Computed values

formula	space group	system	method	result	expt.
orthorhombic perovskite praseodymium cobalt oxide	-	-	r2SCAN	cell volume per atom 10.9 A^3/atom	volume = 10.89 Å³/atom (diffraction)
Mg3B2N4	P21/m	-	r2SCAN	total magnetic moment per atom 0.00 μB/atom	-
MoZn$_2$YO$_6$	Pca2$_1$	-	r2SCAN	formation enthalpy -2.35 eV atom⁻¹	-
CoMnO$_5$B	P2$_1$/c	-	r²SCAN+U	calculated E$_g$^dir 1.50 eV	-
ScMnAl2Si2	P63/mmc	-	r2SCAN	theoretical density 3.98 g/cm^3; decomposition energy (negative if stable) 20 meV per atom; energy of cohesion 4.41 eV atom⁻¹; D(E$_F$) 0.25 per eV per atom	-
Cr$_3$SrK$_4$O$_{12}$	P-3	start: r²SCAN	derived from DFT (r²SCAN)	band gap of the r2SCAN starting point for G0W0 3.40 eV	-
SnPb$_3$AuKRbCs	Pmn2$_1$	-	r²SCAN+rVV10	calculated bandgap 0.73 eV	-
Ta2AsTe2	R-3m	-	PBEsol	modulus of rigidity 16 GPa; Young's modulus 43 GPa	-